How well do first-principles methods describe C8H20N14Ni (P-1)?

Volume. Calculations give 7.96 Å³/atom with r2SCAN+rVV10. In the lab it is 8.55 Å³/atom (293 K, diffraction).